{"compound": "V2Cr3", "space_group": "I4/mmm", "system": "+0.5% biaxial strain in the (110) plane", "method": "r²SCAN", "remark": "without LO-TO splitting", "highest optical phonon frequency at Γ [cm^-1]": 341}
{"compound": "monoclinic WMo2S4Te2", "space_group": "Cm", "system": "[010] axis strained uniaxially by +1%", "method": "r2SCAN+D3(BJ)", "strain energy [meV atom⁻¹]": 1.122, "applied uniaxial stress (σ > 0 for tension) [GPa]": 1.732}
{"compound": "cubic ZrRu2Sn", "space_group": "Fm-3m", "system": "+1% isotropic strain within the (001) plane", "method": "r²SCAN", "remark": "without LO-TO splitting", "highest optical phonon frequency at Γ [cm^-1]": 215}
{"compound": "trigonal Ga3AlN2As2", "space_group": "P3m1", "method": "r²SCAN", "lowest optical-branch frequency at the BZ center (negative for an imaginary mode) [cm^-1]": 52.35}
{"compound": "YInSSe", "space_group": "R3m", "method": "HSE06", "calculated direct gap E_g,dir [eV]": 2.442}
{"compound": "cubic Ni2Sn", "space_group": "Fd-3m", "method": "PBEsol", "ΔE_f [eV atom⁻¹]": -0.06}
{"compound": "tetragonal Pd6Au2CdAg3", "space_group": "I4mm", "method": "r²SCAN", "ΔE_f [eV atom⁻¹]": -0.15}
{"compound": "Rb2LiIrI6", "space_group": "P-3m1", "method": "HSE06", "calculated bandgap energy [eV]": 2.76}
{"compound": "tetragonal Sc2RhPt", "space_group": "P4/mmm", "method": "PBEsol", "volume [Å³ per atom]": 16.7}
{"compound": "cubic Cu3AsS4", "space_group": "P-43m", "system": "+2% isotropic strain within the (111) plane", "method": "r2SCAN+SOC", "volume [Å³ per atom]": 18.6, "expt.": "unstrained Cu3AsS4 (Pmn21): volume 18.37 Å³/atom (diffraction)"}
{"compound": "monoclinic Th4Si3GeSe4", "space_group": "C2/m", "method": "r²SCAN", "average distance between Si and its 8 nearest neighbours [Å]": 2.952, "average distance between Ge and its 8 nearest neighbours [Å]": 2.958}
{"compound": "tetragonal Hf2Zr3In", "space_group": "P4/mmm", "method": "r²SCAN", "near-Fermi-level density of states (DOS, window half-width ≈ 0.2 eV) [states/eV per atom]": 1.148, "intraband plasma frequency ω_p (isotropic average) [eV]": 4.155, "ħω_p,ab [eV]": 4.474, "c-axis Drude plasma frequency [eV]": 3.428, "direction-averaged ρλ [10⁻¹⁶ Ω m²]": 11.51, "bulk resistivity × MFP, basal plane [10⁻¹⁶ Ω m²]": 9.471}
{"compound": "rhombohedral ordered GeSe0.5Te0.5", "space_group": "R3m", "system": "[1-100] axis strained uniaxially by +1.5%", "method": "r2SCAN0", "calculated bandgap energy [eV]": 1.03}
{"compound": "monoclinic Sc2GaN3", "space_group": "P21/m", "method": "HSE06", "remark": "doubtful: it includes the strain energy of another functional's geometry", "ΔE_f [eV atom⁻¹]": -1.41}
{"compound": "orthorhombic Te2Se", "space_group": "Cmcm", "method": "HSE06+D3(BJ)", "calculated bandgap energy [eV]": 0.00}
{"compound": "PdAuNiSn2", "space_group": "P3m1", "system": "+0.5% biaxial strain in the (10-10) plane", "method": "HSE06", "lowest optical-branch frequency at the BZ center (negative for an imaginary mode) [cm^-1]": 59.26}